Simulation summary

- CuBaSi (space group P63/mmc, No. 194): BLYP DOS within ~0.2 eV of EF 0.753 states/eV per atom
- Y3Cu2PdIn3 (space group P-62m): DFT-HSE06 theoretical Eg 0.00 eV
- Pb2TiZr3O4 (space group Amm2, No. 38): r2SCAN+rVV10 atomic volume 16.0 Å³/atom
- AgKO2 (space group C2/c, No. 15): r2SCAN+D4 (remark: without LO-TO splitting) highest optical phonon frequency at Γ 598 cm⁻¹
- Ga2CaSiN4 (space group I-42m, No. 121), at 6 gigapascals: DFT-r2SCAN (remark: without LO-TO splitting) highest optical phonon frequency at Γ 874 cm⁻¹
- hexagonal gallium mononitride, applied [1-100]–[11-20] shear of +6.75%: PET-MAD-S 1.6 (machine-learned potential) (remark: without LO-TO splitting) highest optical phonon frequency at Γ 682 cm⁻¹; vs measured: unstrained GaN (P63mc): highest zone-centre phonon = 692 cm⁻¹ (300 K, inelastic x-ray scattering)
- Zn3CaO4 (space group P-4m2, No. 115): BLYP bulk modulus B 126 GPa
- hexagonal molybdenum monophosphide: WC DOS within ~0.4 eV of EF 0.414 states/eV per atom
- wurtzite MgSe (space group P63mc), +1.5% biaxial strain in the (11-20) plane, other dimensions held: DFT-PBEsol (remark: without LO-TO splitting) highest optical phonon frequency at Γ 279 cm⁻¹
- AlGaAsSb (space group Pmm2, No. 25), at 4.5 gigapascals: r2SCAN50 theoretical minimum direct band gap 3.201 eV
- Ga2Tl2S3Se (space group R3m, No. 160): r2SCAN+D3(BJ) electron band mass 0.11 m_0
- yttrium(III) nitride (YN) (space group P63/mmc, No. 194): DFT-PBEsol atomic volume 16.8 Å³/atom; vs measured: YN (Fm-3m): volume = 14.65 Å³/atom (diffraction)
- AgGaTe2 (space group R3m): DFT-r2SCAN DOS within ~0.2 eV of EF 0.203 states/eV per atom, average electron speed at the Fermi level 3.136 10⁵ m/s
- magnesium scandium selenide spinel: DFT-r2SCAN atomic volume 24.9 Å³/atom
- HgSiSe (space group Pmn21, No. 31): DFT-PBEsol atomic volume 21.9 Å³/atom
- Li3Na3TePo2 (space group Imm2, No. 44): r2SCAN+D3(BJ)-ATM directionally averaged hole effective mass (harmonic mean) 0.530 m_0
- Zn6CuPd2 (space group P-62m, No. 189): DFT-HSE06 DOS within ~0.2 eV of EF 0.228 states/eV per atom
- MgB2GeN4 (space group I-42m), at 4 GPa: DFT-HSE06 theoretical minimum direct band gap 4.516 eV
- PbCdC4N4S4 (space group C2, No. 5): DFT-HSE06 theoretical minimum direct band gap 3.991 eV
- Ti3TaSi2Ge2 (space group Pmmm, No. 47): DFT-PBEsol DOS within ~0.2 eV of EF 0.612 states/eV per atom, Hill-averaged shear modulus GH 56.37 GPa, Hill Young's modulus EH 149.7 GPa, Poisson's ratio (Voigt–Reuss–Hill average) 0.327, speed of sound (longitudinal, polycrystalline) 5.527 km/s, transverse acoustic velocity vT in polycrystalline form 2.800 km/s
- WMoRu3Rh3 (space group Amm2): DFT-r2SCAN dimensionless electron–phonon coupling λel-ph 0.306, conduction-electron mean free path at room temperature 10.15 nm
- Zn4La (space group I4/mmm, No. 139): r2SCAN+D4+SOC (remark: doubtful: it includes the strain energy of another functional's geometry) enthalpy of formation -0.28 eV/atom; vs measured: Zn4La (Cmcm): formation enthalpy = -162 kJ/mol (powder, 298 K, solution calorimetry in liquid tin)
- CuLaSi (space group P63/mmc, No. 194), uniaxial strain ε = -1.5% along [11-20]: DFT-r2SCAN atomic volume 21.4 Å³/atom; vs measured: unstrained CuLaSi (P63/mmc): volume = 21.41 Å³/atom (diffraction)
- In3Rh2 (space group P-3m1, No. 164), uniaxial strain ε = -2.4% along [0001]: SCAN+rVV10 atomic volume 18.6 Å³/atom
- VSi2 (space group Fddd), -1.5% biaxial strain in the (100) plane: DFT-HSE06 DOS within ~0.2 eV of EF 0.269 states/eV per atom, E_strain 8.410 meV per atom, average in-plane stress (tensile positive) -7.469 GPa
- AuCs4HCl2 (space group P2/m, No. 10): LDA (VWN) theoretical Eg 2.04 eV
- SnBaS2 (space group Pm, No. 6): AM05 atomic volume 27.5 Å³/atom; vs measured: SnBaS2 (P21/c): volume = 28.57 Å³/atom (diffraction)
- YCuCl4 (space group I-4, No. 82): r2SCAN+D3(BJ)+SOC atomic volume 26.8 Å³/atom
- Mg5SeTe4 (space group I-4m2), -3% biaxial strain in the (001) plane, other dimensions held: PBEsol+SOC theoretical minimum direct band gap 2.008 eV
- Sn2YLi (space group I4/mmm, No. 139): DFT-HSE06 (remark: without LO-TO splitting) highest optical phonon frequency at Γ 270 cm⁻¹
- RbNaSeO4 (space group I-4, No. 82): SevenNet-0 (machine-learned potential) atomic volume 22.6 Å³/atom
- CoGaF6 (space group R-3): DFT-PBEsol enthalpy of formation -2.14 eV/atom